First-principles data

We ran HSE06 on Al4Te3Se3 in Cm and found that its calculated Eg is 3.0 eV.
When orthorhombic Pt3CuNi4 in Pmm2 is calculated with PBEsol+DMFT, the calculated Eg is 0.0 eV.
We ran PBEsol on CoNiFeCu in Pmm2 (+3% biaxial strain in the (001) plane) and found that its calculated Eg is 0.0 eV.
We ran LDA+SOC on Kr in Im-3m and found that its calculated Eg is 6.6 eV. In the lab, Kr (solid, Fm-3m) shows a band gap of 11.7 eV (from Wannier series limit, n=2 and 3 lines, optical exciton series).
When rhombohedral Al7PAs2Sb4 in R3m (cell parameters taken from Ga7PAs2Sb4) is calculated with HSE06, the calculated Eg is 1.1 eV.
We ran DD-RSH-CAM on SnO2 in I-42d and found that its calculated Eg is 6.7 eV. In the lab, SnO2 (P42/mnm) shows a band gap of 3.6 eV (300 K, optical).
When orthorhombic LaHfNO2 in Imma (under 2.5 GPa pressure) is calculated with HSE06@PBE, the calculated Eg is 3.5 eV. As measured, LaHfNO2 (Pnma) at ambient pressure has a band gap of 3.35 eV.
When BaSb3 in P21/c is calculated with PBEsol, the calculated Eg is 0.2 eV.
When orthorhombic Ti2SiGeO8 in Pmma is calculated with HSE06, the calculated Eg is 2.8 eV.
When monoclinic C13H10N4O5 in C2 ((010)-plane biaxial strain: +3%) is calculated with HISS, the calculated Eg is 3.4 eV.
We ran TASK on rhombohedral Ba2OsBiO6 in R-3 and found that its calculated Eg is 1.5 eV.
When orthorhombic HfTi2Pt4Sb4 in Ama2 is calculated with HSE06, the calculated Eg is 1.4 eV.